Calculated properties

formula	symmetry	case	measured	method	remark	result
Lu2Pd2Pb	P4/mbm	neutral Pd vacancy, 30-atom cell, from the pure elements	-	PBEsol	doubtful	defect formation energy 1.67 eV
A15 Nb3Sn	#223	neutral vacancy on the Sn sublattice, 32-atom cell	-	LDA	doubtful: the average over energy may be far from the value at the Fermi level itself, and can even change the other way	electronic density of states near the Fermi level (within about 0.4 eV) 1.257 states/eV per atom
ordered Sc0.6Al0.4N	#12	(100) face, 6.9 Å film	-	r2SCAN	-	surface formation energy 1.95 J/m²
ordered NiGe0.125Si0.875	#6	-	-	r2SCAN	-	V/N 12.1 Å^3/atom
W3MoSe4Te4	P3m1	neutral W vacancy (next to 6 Se), 36-atom cell	-	r2SCAN	doubtful: the moment doesn't fit the electron count, so bands are partly filled on this k-mesh	total magnetic moment per cell 0.884 Bohr magnetons; highest spin magnetic moment among all atomic sites 0.081 Bohr magnetons
ordered ZnS0.75Se0.25	#156	neutral S-on-Se antisite, 32-atom cell, from the pure elements	-	PET-OMat-S (machine-learned potential)	-	defect formation energy -0.27 eV
Sn3GeS2Se6	#164	neutral interstitial H atom, 36-atom cell, from the pure elements	-	PBE+D3(BJ)	-	defect formation energy 0.45 eV
TaNbAsP	#44	(010) face, 6.8 Å film	-	PBEsol	-	electronic density of states near the Fermi level (within about 0.2 eV) 0.645 states/eV per atom
WMoS2Se2	#156	Bi substituting for Se (site 1 of 4), 1 in 12	-	PET-OMat-S+D3(BJ) (machine-learned potential)	-	energy of substitution 1.76 eV
Hf3S5Se	#8	two-dimensional (2D) nanosheet, 2 layers	-	HSE06@PBE	-	conduction band minimum below the vacuum level 4.81 eV
CoCdSb4	P21/c	-	-	PBE	-	electronic density of states near the Fermi level (within about 0.4 eV) 0.663 states/eV per atom
Al2AsPO8	#16	neutral interstitial O, 24-atom cell, from the pure elements	-	r2SCAN	doubtful: it includes the strain energy of another functional's geometry	defect formation energy 0.96 eV
Y2Sc3N5	I4/mmm	(110) surface, 9.3 Å film	-	vdW-DF-cx	doubtful: it includes the strain energy of another functional's geometry	surface formation energy 1.29 J/m²
Al4P3As	P-4m2	neutral As vacancy, under +1.5% of biaxial strain in the (001) plane, 32-atom cell	-	HSE03	-	calculated HOMO-LUMO gap 0.000 eV; highest spin magnetic moment among all atomic sites 0.052 Bohr magnetons
WC-type NbN	P-6m2	(11-20) surface, 5.9 Å film	-	PBE	-	mean nearest-neighbour distance 2.115 Å; film thickness (nucleus to nucleus) 4.224 Å; minimum distance between any two atoms 2.055 Å
barium thorium bromide (BaThBr6)	#51	neutral interstitial Cu atom, 32-atom cell, from the pure elements	-	r²SCAN+rVV10	doubtful: it includes the strain energy of another functional's geometry	defect formation energy 2.12 eV
Cu7Zn intermetallic	#10	neutral vacancy on the Cu sublattice (site 4 of 5), 32-atom cell	-	PBEsol	-	electronic density of states near the Fermi level (within about 0.4 eV) 0.311 states/eV per atom
cesium palladium platinum selenide (Cs2PdPt2Se4)	#69	-	-	r2SCAN	-	V/N 29.9 Å^3/atom
ordered Zr0.5Ti0.5N	#12	neutral vacancy on the Ti sublattice (site 2 of 2), 24-atom cell, from the pure elements	-	BLYP	doubtful: it includes the strain energy of another functional's geometry	defect formation energy 2.12 eV
zirconium tin lead hydride (Zr2SnPbH6)	#38	-	-	PBE	-	ρ_calc 6.855 g cm⁻³; mean nearest-neighbour distance 1.982 Å; lattice parameter a 5.776 Å; length of lattice vector b 3.774 Å; cell length c 11.43 Å; average distance d_avg from Sn to the 2 nearest atoms 1.952 Å
CuTe	-	Cl substituting for Te in a sheet, 6.25% Cl	-	PBEsol	doubtful	work function Φ 4.55 eV
WSSe	-	P substituting for S in a sheet, 1 in 12	-	PBEsol	-	energy of substitution 2.01 eV
chromium bromide (CrBr3)	#148	two-dimensional (2D) nanosheet, 2 layers	-	HSE06	-	highest spin magnetic moment among all atomic sites 3.107 Bohr magnetons
palladium platinum telluride (PdPtTe2)	#12	(001) face, 13.6 Å film	-	PBE	-	work function Φ 4.82 eV
GaAlPSb	#156	(11-20) face, 4.1 Å film	-	PBE+D3(BJ)	-	conduction band minimum below the vacuum level 3.85 eV
Al2CoCu	P4/mmm	-	-	AM05	-	electronic density of states near the Fermi level (within about 0.4 eV) 0.448 states/eV per atom
Sn3GeO8	C222	-	-	rigid-ion Morse (force field)	-	V/N 12.4 Å^3/atom
indium gallium arsenide (InGa2As3)	#44	-	-	r2SCAN	-	calculated Eg^dir 0.500 eV
CdTiBr3Cl3	-	two-dimensional (2D) nanosheet	-	r2SCAN	doubtful: it includes the strain energy of another functional's geometry	mixing energy relative to isostructural CdTiCl6 and CdTiBr6 sheets -0.673 meV per atom
InSbSe3	R3m	-	InSbSe3 (Pnma): band gap = 0.92 eV (optical measurement)	PBEsol+D3(BJ)	-	calculated Eg^dir 0.434 eV
CoCu3 intermetallic	#47	(110) face, 4.1 Å film	-	BLYP	-	total magnetic moment per atom 0.42 Bohr magnetons per atom
TiW3Fe8 intermetallic	#156	-	-	PBEsol	-	electronic density of states near the Fermi level (within about 0.4 eV) 1.355 states/eV per atom